DFT results

Ga4B4P5TeSb2 in P1, far pair / OFR2 (remark: doubtful: it includes the strain energy of another functional's geometry) / pair association energy (negative favors association): 0.065 eV
Rb4Cd4O2Se3S in P1 / r2SCAN meta-GGA / electron band mass: 0.24 m₀
low-cristobalite aluminium orthophosphate, (110) surface, d_slab = 10.2 Å / r2SCAN meta-GGA / γ_surf: 1.13 J/m^2
Ba2TiO4 in P21/c, Bi substituting for Ba (8-fold site), 1 in 8 / GGA-PBEsol / ΔE_sub: 5.60 eV
Cu2CdSnSeTe3 in Cm, Pb substituting for Cu, 1 in 8 / HSE06 hybrid DFT (remark: doubtful) / calculated widest band gap in the vicinity of the Fermi level: 0.440 eV
tetragonal Bi2 S1 Sc2 Sr2 in No. 139, Sr_Bi× defect, 35-atom supercell / r2SCAN meta-GGA / mean outward relaxation of the nearest neighbours around the defect: 0.212 Å / displacement d_max of the most displaced host atom: 0.472 Å
monoclinic O5 P1 Rh1 in No. 15, P_i× defect, 28-atom cell, chemical potentials of the pure elements / GGA-PBEsol / energy of formation: -3.21 eV
cubic Cu2 Ho1 In1 in No. 225 / GGA-PBEsol / unit cell dimension a: 6.536 Å / theoretical density: 9.677 g/cc / mean distance to the closest neighbouring atom: 2.830 Å / shortest interatomic contact: 2.830 Å [measured: a = 6.576 Å (diffraction)]
orthorhombic Hf2 Nb1 O8 Ti1 in No. 65, (010) surface, d_slab = 10.2 Å / HSE06 hybrid DFT / calculated bandgap: 0.00 eV
rhombohedral Hf1 O6 Pb2 Sn1 in No. 146 / r2SCAN meta-GGA / unit cell dimension a: 5.796 Å / lattice parameter c: 14.27 Å
orthorhombic Ge5 Na1 Si1 in No. 36 / GGA-PBEsol (remark: doubtful: the k-mesh, or the interpolation on it, may be too coarse) / B_0: 46 GPa
Cd3Zn5Se4Te4 in R3m / r2SCAN meta-GGA / E_f: -0.63 eV per atom
orthorhombic Cd1 Te3 Zn2 in No. 36, (100) surface, d_slab = 19.7 Å / r2SCAN meta-GGA / calculated bandgap: 1.94 eV
tetragonal La1 Ru2 Si2 Y1 in No. 99 / HSE06 hybrid DFT / elastic tensor component C33: 86.76 GPa / elastic tensor component C44: 40.13 GPa / ν (Hill average): 0.238
trigonal Al3 Au2 Y3 in No. 157, Ni_Au defect, sublattice concentration 1/6 / HSE06 hybrid DFT / average DOS within approximately ±0.4 eV of the Fermi level: 0.474 states/eV per atom
tetragonal In1 La1 Mg1 Zn2 in No. 119 / PET-MAD-S 1.6 (machine-learned potential) / B_0: 63 GPa